1. InMnVF6 [P312, no. 149]: LDA formation energy -2.7 eV per atom
2. ordered In0.5Al0.5As0.25P0.75 [P3m1, no. 156]: PBEsol+SOC (remark: without LO-TO splitting) highest optical phonon frequency at Γ 430 cm^-1
3. GaPOTeSe2 [P1, no. 1]: HSE06 (remark: without LO-TO splitting) highest optical phonon frequency at Γ 979 cm^-1
4. GaAl2BP4 [Pm, no. 6]: DD-r²SCANH calculated VBM–CBM gap 1.9 eV
5. WPtAl2 [P4/mmm, no. 123]: PBEsol calculated VBM–CBM gap 0.0 eV
6. WZnAl2 [I-4m2, no. 119], P = 5 GPa: rMS-RPBEl cell volume per atom 14 Å³ per atom
7. In2S2Te [I41md]: optPBE-vdW cell volume per atom 33 Å³ per atom
8. β-gallium nitride, under biaxial strain of +3% in the (110) plane: r²SCAN (remark: without LO-TO splitting) highest optical phonon frequency at Γ 530 cm^-1 [experimental value: unstrained GaN (F-43m): highest zone-centre phonon = 552 cm⁻¹]
9. ordered GaAs0.5Sb0.5 [P4/nmm, no. 129], at the lattice parameters of In2AsSb: PBEsol electronic DOS in a window of about ±0.2 eV centered on the Fermi energy 0.397 states/eV per atom
10. ordered Na0.25Li0.75Cl0.5I0.5 [C2, no. 5]: PBEsol low-frequency dielectric constant 5
11. Ca3Ga2O6 [I4/mmm, no. 139], P = 3 GPa: r²SCAN cell volume per atom 12 Å³ per atom
12. NaRuF6 [R-3]: HSE06 (remark: doubtful: it relaxed to a cell whose proportions differ from the given one's by over 8%) calculated VBM–CBM gap 3.8 eV
13. Zr2Sn3S4Se6 [P3m1, no. 156]: BEEF-vdW cell volume per atom 27 Å³ per atom
14. stannite Ag2CdGeSe4: LDA formation energy -0.2 eV per atom
15. BaSrCa2Sb2O [I4mm, no. 107]: PBEsol0 cell volume per atom 28 Å³ per atom
16. YScAs2O8 [I-4m2]: MACE-MPA-0 (machine-learned potential) bulk modulus B0 133 GPa
17. Sr2Ag2Al [Immm]: PBEsol bulk modulus B0 44 GPa
18. GeO2 [Ibam], at 6 GPa: HLE17 calculated VBM–CBM gap 3.4 eV [experimental value: GeO2 (rutile, P42/mnm) at ambient pressure: band gap = 4.6 eV]
19. ZrCo2Zn [Fm-3m, no. 225]: r²SCAN volumetric mass density 8.525 g/cc, average nearest-neighbor distance 2.589 Å, unit cell dimension a 5.980 Å, mean bond length between the Zr site and its 8 nearest neighbours 2.589 Å
20. Au2AgGa [P4/mmm, no. 123]: r²SCAN+rVV10 resistivity–mean free path product in the basal plane 8.134 10⁻¹⁶ Ω m², ρλ along the c-axis 9.650 10⁻¹⁶ Ω m²
21. TiPtCuIn [F-43m]: HSE06 formation energy -0.6 eV per atom
22. silver bismuth tungstate (AgBiW2O8) [P-1, no. 2]: PET-MAD-S 1.6+D3(BJ) (machine-learned potential) Hill shear modulus 36.11 GPa, Young's modulus (Voigt–Reuss–Hill average) 94.32 GPa, Poisson's ratio (Voigt–Reuss–Hill average) 0.306, polycrystalline longitudinal elastic wave velocity vl 3.909 km s⁻¹, vt (polycrystal) 2.067 km s⁻¹, θD from elastic constants 290.3 K
23. Ga2SbS4 [I4/m, no. 87], under biaxial strain of +2.4% in the (001) plane, other dimensions fixed: MACE-MPA-0 (machine-learned potential) lowest zone-centre optic mode frequency (negative when imaginary) -59.00 cm^-1
24. ZrO2 [P42/nmc], -1% biaxial strain in the (100) plane: DD-r²SCANH calculated minimum direct band gap 6.260 eV [experimental value: ZrO2 (tetragonal, P42/nmc): smallest direct gap = 5.87 eV (film, nanostructure, 5 nm layers in Al2O3 nanolaminate, Al2O3 absorption subtracted, optical transmission and reflection)]
25. Nb2Si3C5 [R3m, no. 160]: HSE06 formation energy 0.0 eV per atom
26. IrAl6Si2 [P-62m, no. 189]: r²SCAN electronic DOS in a window of about ±0.2 eV centered on the Fermi energy 0.179 states/eV per atom
27. ordered ReS1.2Se0.8 [Cm, no. 8]: HSE06+D3(BJ) (remark: doubtful: it includes the strain energy of another functional's geometry) formation energy -0.4 eV per atom
28. PdAg3 [I4/mmm, no. 139]: MACE-MPA-0 (machine-learned potential) cell volume per atom 17 Å³ per atom
29. PdAl2 [Fm-3m]: r²SCAN bulk modulus B0 121 GPa
30. TaNbRuCu [P2/m]: MACE-MPA-0 (machine-learned potential) Hill shear modulus 36.61 GPa, Young's modulus (Voigt–Reuss–Hill average) 102.8 GPa, Poisson's ratio (Voigt–Reuss–Hill average) 0.405, polycrystalline longitudinal elastic wave velocity vl 4.389 km s⁻¹, vt (polycrystal) 1.758 km s⁻¹, θD from elastic constants 238.4 K
31. InGaTe2 [Cm]: HSE06 calculated VBM–CBM gap 0.7 eV
32. ordered SrS0.25Se0.75 [Cmmm, no. 65], at the lattice parameters of Ba4SSe3: HSE06 calculated minimum direct band gap 3.212 eV